First-principles data

ordered Rb2Se0.5Te0.5 (R-3m, rhombohedral) by DD-r2SCANH → computed E_gap 3.6 eV
Cu6PdRh (P4/mmm, tetragonal) by HSE06 → computed E_gap 0.0 eV
BeZnTe2 (P-4m2) by HSE06 → computed E_gap 2.5 eV
ordered TiS1.25Te0.75 (P3m1, trigonal) by r2SCAN+D3(BJ)-ATM → computed E_gap 0.0 eV
CuNbO3 (C2/m, monoclinic) by RS-DDH → computed E_gap 2.6 eV [lab value: band gap = 2.0 eV]
AlO3Y (R-3c, rhombohedral), +2.4% isotropic strain within the (0001) plane by HSE06 → computed E_gap 6.5 eV
GeIr2PY (I4mm, tetragonal) by LDA → computed E_gap 0.0 eV
Mg4N2ClI (R-3m) by HSE06 → computed E_gap 1.4 eV
HKS (P21/m, monoclinic), -1.2% isotropic strain within the (001) plane by Hartree-Fock → computed E_gap 11.0 eV
Ca4O12PbZr3 (Im-3m, cubic) by PBEsol → computed E_gap 2.8 eV
AsAuSi (R3m, rhombohedral), -3% [11-20] uniaxial strain by r2SCAN → computed E_gap 0.7 eV
MgLaPdAg (R3m) by HSE06 → computed E_gap 0.0 eV
Ba2PdRh (R3m, rhombohedral), +0.75% [1-100] uniaxial strain by r2SCAN → computed E_gap 0.0 eV
CsYTe2 (R3m) by HSE06 → computed E_gap 2.1 eV
As3BGa3N (Amm2, orthorhombic) by r2SCAN+SOC → computed E_gap 0.0 eV
AuI3Rb4 (Cmmm, orthorhombic) by HSE06 → computed E_gap 3.8 eV
Ga3InAs2Sb2 (Pmm2) by PBEsol → computed E_gap 0.0 eV
Co2PdPt5 (I4/mmm, tetragonal), -1.2% [001] uniaxial strain by HISS → computed E_gap 0.0 eV
NbO4Sc (I41/a, tetragonal), constrained to the YNbO4 lattice by PBEsol → computed E_gap 3.3 eV [lab value: unstrained NbO4Sc (monoclinic wolframite-type, P2/c): band gap = 4.8 eV (powder, UV-vis diffuse reflectance)]
MgCd3Hg2S6 (P3m1), +1.6% uniaxial strain along [11-20], other dimensions held by GLLB-SC → computed E_gap 1.2 eV
AgInMgPt (F-43m, cubic) by r2SCAN → computed E_gap 0.0 eV
As7Ga5In2 (R3m, rhombohedral), constrained to the In2Ga5P7 lattice by PBE0 → computed E_gap 2.0 eV
Hg7MgSSe7 (P3m1, trigonal), constrained to the MgCd7SSe7 lattice by M05-2X → computed E_gap 2.6 eV
NiPdV4 (Cmmm, orthorhombic), +3% isotropic strain within the (001) plane by r2SCAN+rVV10 → computed E_gap 0.0 eV
Cu4FeS4 (I-42m, tetragonal), at 3 gigapascals by HSE06 → computed E_gap 0.0 eV
BaHOI (P63mc) by PBEsol+D3(BJ) → computed E_gap 3.7 eV
InS (Pnnm) by RS-DDH → computed E_gap 2.2 eV [lab value: band gap = 2.07 eV (β, orthorhombic, indirect)]
CdMg2S3 (Cc, monoclinic), constrained to the Mg2ZnS3 lattice by HSE06 → computed E_gap 3.9 eV
AlNTi2 MAX phase, sheared by +1.12% between the [0001] and [11-20] axes by r2SCAN → computed E_gap 0.0 eV [lab value: unstrained AlNTi2 (MAX phase, P63/mmc): band gap = 0 eV (a metal, no gap)]
HfPtRuSb2Ti (Cc, monoclinic) by DSH+SOC → computed E_gap 1.3 eV
Cu2Hf (I4/mmm, tetragonal) by HSE06 → computed E_gap 0.0 eV
STeTi (Cm, monoclinic) by HISS (remark: doubtful) → computed E_gap 0.6 eV